Task: estimate the r²SCAN+U result for CrUMoO6 in P-31c.
Answer: site moments (Cr) 2.41 μB, site moments (U) 0.28 μB and site moments (Mo) 1.78 μB

Task: estimate the r²SCAN result for Ni4In in I4/m, No. 87.
Answer: site moments (Ni) 0.45 μB

Task: estimate the r²SCAN result for Fe2Co in P-3m1, No. 164.
Answer: site moments (Fe) 2.84 μB and site moments (Co) 2.03 μB

Q: What does r²SCAN+rVV10 give for K3CrS4 in Fmm2?
A: The site moments (Cr) is 1.12 μB.

Task: estimate the r²SCAN result for Hf3Co4Si4 in Immm, No. 71.
Answer: site moments (Co) 0.56 μB

Task: estimate the r²SCAN+U result for RbPu2F8 in C2/m, No. 12.
Answer: site moments (Pu) 4.02 μB

Q: What does r²SCAN give for In6Ge2IrO8 in Fm-3m?
A: The site moments (Ir) is 0.04 μB.

Task: estimate the r²SCAN+rVV10 result for CsAgNpS3 in Cmcm, No. 63.
Answer: site moments (Np) 2.99 μB

Task: estimate the r²SCAN result for CuPd2PtO6 in Cmmm, No. 65.
Answer: site moments (Cu) 0.60 μB, site moments (Pd) -0.03 μB and site moments (Pt) 0.04 μB

As measured, GdNi (Cmcm) has an ordered moment of 0.12 μB (for Ni, roughly, spin and orbital parts together, opposite to the Gd moments, at 25 K, by x-ray magnetic circular dichroism, on a polycrystal).
Task: estimate the r²SCAN result for GdNi in Cmcm.
Answer: site moments (Gd) 7.16 μB and site moments (Ni) -0.17 μB

Q: What does r²SCAN give for Ca2AlTiO6 in P2_1/c, No. 14?
A: The site moments (Ti) is -0.04 μB.

Q: What does r²SCAN give for CrFe2Ir in I4/mmm, No. 139?
A: The site moments (Cr) is -2.99 μB, the site moments (Fe) is 2.97 μB and the site moments (Ir) is 0.41 μB.